Calculated properties

r2SCAN+D4 gives Th₂SiCl₂ (P3̄m1, trigonal) a modulus of rigidity (G) of 17 GPa and an E of 44 GPa.
PBEsol predicts that TiNb5C6 (C2/m) has a modulus of rigidity (G) of 216 GPa and an E of 526 GPa.
r2SCAN+rVV10 predicts that Th₂Au (I4/mcm, tetragonal) has a modulus of rigidity (G) of 29 GPa and an E of 78 GPa.
r²SCAN gives FeCoP (Pnma) a modulus of rigidity (G) of 107 GPa and an E of 270 GPa.
r²SCAN gives Y₄Ga₂O (P2₁/m, monoclinic) a modulus of rigidity (G) of 31 GPa and an E of 79 GPa.
r²SCAN predicts that U₂Tc (Cmmm, orthorhombic) has a modulus of rigidity (G) of 44 GPa and an E of 120 GPa.
r²SCAN predicts that NaCaLuF₆ (P3, trigonal) has a modulus of rigidity (G) of 51 GPa and an E of 129 GPa.
r2SCAN+rVV10 gives Sr₂ZnS₃ (Pnma, orthorhombic) a modulus of rigidity (G) of 33 GPa and an E of 83 GPa.
r²SCAN gives VCrB₄ (P6/mmm, hexagonal) a modulus of rigidity (G) of 215 GPa and an E of 503 GPa.
r²SCAN predicts that NiCu₃Al₆ (P3m1, trigonal) has a modulus of rigidity (G) of 77 GPa and an E of 191 GPa.
r²SCAN gives LuRhIn (Pnma) a modulus of rigidity (G) of 26 GPa and an E of 74 GPa.
r²SCAN predicts that Ge₂IrSi₂₁O₄₈ (C2, monoclinic) has a modulus of rigidity (G) of 40 GPa and an E of 90 GPa.
r²SCAN predicts that ScPd₇Ge₂ (I4/mmm, tetragonal) has a modulus of rigidity (G) of 52 GPa and an E of 140 GPa.
r²SCAN predicts that Ba₂BiInS₅ (Cmc2₁, orthorhombic) has a modulus of rigidity (G) of 21 GPa and an E of 55 GPa.
r²SCAN gives ScIn(BO₃)₂ (R3̄, rhombohedral) a modulus of rigidity (G) of 82 GPa and an E of 214 GPa.
r²SCAN predicts that Ti₃Zn₂In₂ (Cmmm, orthorhombic) has a modulus of rigidity (G) of 67 GPa and an E of 166 GPa.
r²SCAN predicts that Zn₂SiO₄-IV has a modulus of rigidity (G) of 45 GPa and an E of 121 GPa.
r²SCAN gives TaSn₂ (P6₂22, hexagonal) a modulus of rigidity (G) of 75 GPa and an E of 188 GPa.
r²SCAN gives Gd₂AsO₅ (P4/n, tetragonal) a modulus of rigidity (G) of 76 GPa and an E of 194 GPa.
Experimentally, CaTiO3 (Pnma) has a shear modulus of 104 GPa (perovskite). r²SCAN gives orthorhombic CaTiO₃ a modulus of rigidity (G) of 113 GPa and an E of 283 GPa.
Experimentally, Cr2O3 (R-3c) has a shear modulus of 123.2 GPa (eskolaite, single crystal, 298 K, isotropic average) and a Young's modulus of 314 GPa (experimental value quoted through Pina et al.). r²SCAN predicts that Cr₂O₃ (R3̄c, rhombohedral) has a modulus of rigidity (G) of 118 GPa and an E of 304 GPa.
r2SCAN+rVV10 gives SrTiSi₂O₇ (Cmcm, orthorhombic) a modulus of rigidity (G) of 53 GPa and an E of 137 GPa.
r2SCAN+rVV10 gives CaGa₂P₂ (P6₃/mmc, hexagonal) a modulus of rigidity (G) of 54 GPa and an E of 131 GPa.
PBEsol predicts that ScO (Pmmn, orthorhombic) has a modulus of rigidity (G) of 55 GPa and an E of 144 GPa.